Computed values

We ran LDA on Nb2TiMo (Fm-3m) and found that its theoretical band gap is 0.00 eV.
When copper zirconium arsenide (CuZr2As3) (P-4m2, #115) is calculated with r2SCAN, the theoretical band gap is 0.00 eV.
We ran HSE06 on LaPt5Al2 (I4/mmm) and found that its theoretical band gap is 0.00 eV.
When Ba2LaSbO6 (R-3) is calculated with HSE06, the theoretical band gap is 5.80 eV.
When magnesium zinc oxide (MgZnO2) (Pmmn, #59) (+3% biaxial strain in the (100) plane, other dimensions held) is calculated with HSE06, the theoretical band gap is 3.80 eV. Experimentally, Mg0.5Zn0.5O (alloy) has a band gap of 4.5 eV (film).
When TiTaAuC (R3m) is calculated with TM, the theoretical band gap is 0.00 eV.
When CuAu-ordered Ga2PAs (P-4m2) is calculated with r2SCANh, the theoretical band gap is 2.01 eV. When Ga2PAs (alloy, F-43m) is measured, the band gap is 2.0 eV (300 K).
When the Ir-Ni-Ag compound IrNi2Ag (R-3m, #166) is calculated with PBEsol, the theoretical band gap is 0.00 eV.
When cesium thallium indium chloride (CsTlIn2Cl4) (P2/m, #10) is calculated with DD-RSH-CAM, the theoretical band gap is 3.92 eV.
When Mn4S3Te (Cm, #8) is calculated with HSE12s (remark: not the ground state), the theoretical band gap is 1.56 eV.
We ran r2SCAN+D4 on CsInSe2 (C2/c) and found that its theoretical band gap is 2.52 eV. In experiments on CsInSe2 (phase not stated), the band gap is 2.81 eV.
When InGa3P4 (P-43m) (on the lattice of InGa3As4) is calculated with evGW@r2SCAN, the theoretical band gap is 1.44 eV.